Calculated properties

With DFT (PBEsol), we obtain for the (10-10) surface of MnSb (P63/mmc) (10.3 Å film) a work function Φ of 4.60 eV.
With r2SCAN meta-GGA, we obtain for the (110) face of chromium titanium zirconium nitride (CrTi$_3$ZrN$_5$) (I4mm, no. 107) (8.6 Å film) a work function Φ of 2.72 eV.
Calculations on the (110) face of B2 nickel monoaluminide (Pm$\bar{3}$m, no. 221) (12.3 Å film) with DFT (PBE) yield a work function Φ of 4.78 eV. In the lab, the (110) surface of NiAl (Pm-3m) shows a work function of 4.8 eV (single crystal, (110) face).
Calculations on a sheet of Zn3SiSe (P3m1) (2 layers) with r2SCAN+rVV10 (remark: doubtful) yield a work function Φ of 4.71 eV.
Calculations on a nanosheet of YBr (yttrium monobromide) (P$\bar{3}$m1, no. 164) (3 layers) with rVV10 yield a work function Φ of 4.75 eV.
Calculations on the (100) face of GaAl$_2$ intermetallic (C2/m, no. 12) (7.0 Å film) with DFT (PBEsol) yield a work function Φ of 3.93 eV.
With PBE+D3(BJ), we obtain for a nanosheet of SbTaSe$_4$ (Cm, no. 8) (2 layers) a work function Φ of 5.36 eV.
With DFT-LDA, we obtain for a nanosheet of BP (boron phosphide) (P6$_3$/mmc, no. 194) (5 layers) a work function Φ of 5.55 eV.
Calculations on the (110) surface of rock-salt ScS (Fm-3m) (7.3 Å film) with r2SCAN+rVV10 yield a work function Φ of 3.12 eV.
Calculations on a (100) film of Pt2GeSi (about 7 Å thick (on the ordered crystal's own axes), with Sn for the outermost Ge) with DFT (PBEsol) yield a work function Φ of 4.74 eV.
Calculations on the (111) face of iridium silicide (IrSi$_2$) (Fm$\bar{3}$m, no. 225) (9.8 Å film) with vdW-DF-C09 yield a work function Φ of 5.13 eV.
With DFT (PBEsol), we obtain for the (101) surface of L10 PdPt (P4/mmm) (11.2 Å film) a work function Φ of 5.57 eV.
With PW91, we obtain for the (001) face of W$_2$Mo intermetallic (Fmmm, no. 69) (6.7 Å film) a work function Φ of 4.89 eV.
Calculations on the (100) face of cubic palladium diselenide (9.3 Å film) with DFT (PBE) yield a work function Φ of 4.85 eV. As measured, PdSe2 (puckered pentagonal layered, Pbca) has a work function of 4.88 eV (film, 20 layers, Kelvin probe force microscopy).
Calculations on the (10-10) surface of RbC8 (P6/mmm) (8.5 Å film) with DFT-LDA yield a work function Φ of 3.33 eV.
With rev-vdW-DF2, we obtain for a nanosheet of copper iron iodide (CuFeI$_4$) (P2/m, no. 10) (1 layer) a work function Φ of 5.51 eV.